1. Pd2AuAg [Pmm2]: EAM (force field) incompressibility 163 GPa
2. antifluorite rubidium sulphide [Fm-3m, no. 225], under an applied pressure of 6 GPa: PBE static dielectric constant 5
3. MgCdSe₂ [I-42d, no. 122]: LDA elastic stiffness coefficient c33 71.35 GPa, elastic stiffness coefficient c44 23.39 GPa
4. MoPtSe₂Te₂ [P3m1, no. 156]: rev-vdW-DF2 D_calc 8.165 g/cm³, nearest-neighbor distance averaged over all atoms 2.615 Å, length of lattice vector a 3.693 Å, length of lattice vector c 12.12 Å, average of the 6 shortest interatomic distances from the Mo site 2.688 Å
5. zinc metasilicate [Imm2, no. 44], +2% biaxial strain in (010), no Poisson relaxation: PBEsol electron effective mass 0.30 m₀
6. PTO [Amm2, no. 38], under biaxial strain of +0.75% in the (001) plane: SevenNet-l3i5 (machine-learned potential) volume per atom 13 A^3/atom; vs lab value: unstrained PbTiO3 (P4mm): volume 12.66 Å³/atom (90 K, diffraction)
7. TlBGaAl₂As₅ [R3m, no. 160]: PET-OMat-S (machine-learned potential) (remark: without LO-TO splitting) highest-frequency Γ mode without LO–TO splitting 595 1/cm
8. SnGeSi2O8 [Cmmm], at 20 GPa: PBEsol length of lattice vector a 5.998 Å, unit-cell edge length b 6.124 Å, length of lattice vector c 5.663 Å, D_calc 5.995 g/cm³, nearest-neighbor distance averaged over all atoms 1.783 Å, shortest O–X distance (X in the first shell) 1.728 Å
9. Y2ScInN4 [I-4m2], +1.5% biaxial strain in the (001) plane: PBE (remark: doubtful) one-third of the trace of the high-frequency dielectric tensor 10.07
10. strontium nitride chloride [R-3m, no. 166]: PBE D_calc 3.954 g/cm³, nearest-neighbor distance averaged over all atoms 2.764 Å, length of lattice vector a 3.915 Å, length of lattice vector c 21.33 Å, average of the 3 shortest interatomic distances from the Sr site 2.633 Å; vs lab value: a = 3.889, c = 20.898 Å (powder diffraction)
11. YSc₄BN₆ [P4mm, no. 99]: PBE (remark: doubtful: it includes the strain energy of another functional's geometry) formation energy from the elements -1.2 eV/atom
12. In₂PAs [P-4m2, no. 115], +6.75% shear deformation between [001] and [100]: r2SCAN lowest zone-center optical phonon frequency (negative if imaginary) 60.83 1/cm
13. Ti₃PtSi₄ [Pm, no. 6], under biaxial strain of +0.8% in the (001) plane: PBEsol distance from silicon to the furthest atom in its first coordination sphere 2.748 Å, (001) out-of-plane strain -1.158 %
14. hexagonal zinc telluride [P6₃mc, no. 186], under an applied pressure of 6 GPa: MACE-MPA-0 (machine-learned potential) volume per atom 27 A^3/atom; vs lab value: ZnTe (P63mc) at ambient pressure: volume 27.59 Å³/atom (diffraction)
15. half-Heusler zirconium nickel tin: MS2 theoretical minimum vertical band gap 0.965 eV; vs lab value: smallest direct gap 1.0 eV (half-Heusler, single crystal, optical reflectivity with Kramers-Kronig analysis)
16. In₂GaAlP₄ [R3m, no. 160], +1.2% uniaxial strain parallel to [11-20]: vdW-DF2 electron effective mass 0.10 m₀